Task: estimate the r2SCAN result for Ge4O9Pb in C2, No. 5.
Answer: unit cell dimension a 7.359 angstrom, lattice constant b 11.50 angstrom and c-axis length 4.650 angstrom
Experimentally, it has a = 7.328, b = 11.447 Å (diffraction structure determination, on the paper's own axes).

Q: What does r2SCAN give for Ge substituting for Al in Fe6GaAl in P4/mmm (1 in 4)?
A: The unit cell dimension a is 3.643 angstrom, the c-axis length is 7.283 angstrom, the ⟨d⟩ from the doped site to its 12 NNs is 2.577 angstrom and the relative change in mean atomic volume is 0.025 %.

Q: What does r2SCAN give for CaMoO5Si in C2/c, No. 15?
A: The unit cell dimension a is 6.662 angstrom, the lattice constant b is 8.799 angstrom and the c-axis length is 7.218 angstrom.

Q: What does r2SCAN give for Pd substituting for Ni in ilmenite NiTiO3 in R-3 (1 in 8) (remark: not the ground state)?
A: The unit cell dimension a is 5.047 angstrom, the c-axis length is 13.82 angstrom, the ⟨d⟩ from the doped site to its 6 NNs is 2.173 angstrom and the relative change in mean atomic volume is 1.615 %.

Q: What does HSE06 give for an isolated sheet of ordered PtS0.5Se1.5?
A: The unit cell dimension a is 3.648 angstrom, the lattice constant b is 12.64 angstrom and the vertical height h between the lowest and highest atoms is 2.770 angstrom.

Task: estimate the r2SCAN result for boron incorporated on the carbon sublattice (B_C) in CSb2Ti6 in P-62m, No. 189 (1 in every 6 substituted).
Answer: unit cell dimension a 6.977 angstrom, c-axis length 3.466 angstrom, ⟨d⟩ from the doped site to its 9 NNs 2.450 angstrom and relative change in mean atomic volume 0.519 %

Task: estimate the r2SCAN result for CuO6Pd3 in R3, No. 146.
Answer: unit cell dimension a 5.169 angstrom and c-axis length 14.05 angstrom

Q: What does r²SCAN+D3(BJ) give for Te substituting for Se (site 7 of 7) in Sn3GeSSe7 in P3m1 (1 in 28)?
A: The unit cell dimension a is 3.762 angstrom, the c-axis length is 24.72 angstrom, the ⟨d⟩ from the doped site to its 3 NNs is 2.860 angstrom and the relative change in mean atomic volume is 0.884 %.